First-principles data

formula	symmetry	system	functional	result	experiment
Sn2CdMgP4	No. 82	-	DFT (PBE)	calculated Eg^dir 0.922 eV	-
ZrHf3CN3	No. 25	-3% biaxial strain in the (001) plane	DFT (LDA)	calculated band-gap energy 0.00 eV	-
beta-indium sesquiselenide	-	-1.5% biaxial strain in the (0001) plane	PBE+D3(BJ)	cell volume per atom 24.4 Å^3/atom	unstrained In2Se3 (R-3m): volume 27.85 Å³/atom (diffraction)
W3MoSe8	-	2D slab, on the lattice of MoW3S8	HSEsol	VBM depth below vacuum 5.49 eV	-
MoZrLiNaO6	No. 146	-	DFT (PBEsol)	wavenumber of the lowest-lying optical phonon at the Brillouin zone centre (negative if imaginary) 117.6 cm^-1; mean electronic dielectric constant ε∞ 5.573	-
MgCd3Se2Te2	No. 156	-	HSE06@PBE	calculated Eg^dir 1.154 eV	-
orthorhombic tridymite (silicon(IV) oxide)	No. 20	-0.5% uniaxial strain along [100]	DFT (PBE)	CBM effective mass 0.55 mₑ	SiO2 (amorphous): electron mass 0.5 m_e (film, tunnelling effective mass, thermally grown thin oxide, Fowler-Nordheim tunnelling)
Sn2GeSiO8	No. 65	-1.5% biaxial strain in the (010) plane	DFT (PBEsol)	total (electronic + ionic) dielectric constant 13.2	-